{"compound": "Ag2ZnGeS4", "space_group": "Pc, No. 7", "method": "DFT-r2SCAN", "density ρ [g/cm3]": 4.64, "formation energy ΔEcp relative to the most competing phases [meV/atom]": -18, "cohesive energy [eV/atom]": 3.33, "observed": "Ag2ZnGeS4 (tetragonal): density 4.6799 g/cm³ (calculated from X-ray lattice parameters)"}
{"compound": "ordered Hf0.5Ti0.5N", "space_group": "R-3m, No. 166", "method": "DFT-r2SCAN", "middle principal plasma frequency normalised by the highest": 1, "flat-surface solar absorptance [%]": 21, "T_vis (daylight, 200 nm thick film) [%]": 0.00, "plasmonic quality factor −ε1/ε2 at 555 nm": 2.20, "reflectance at 555 nm [%]": 76, "reflectivity difference ΔR between polarisations at λ = 555 nm [points]": 2}
{"compound": "CaLaFeSbO6", "space_group": "P21", "method": "r2SCAN+U, with HSE06's ε∞", "static εr": 17.5}
{"compound": "olivine Mg2GeO4", "method": "r2SCAN+rVV10", "B0 [GPa]": 127, "observed": "bulk modulus 120 GPa (Brillouin spectroscopy)"}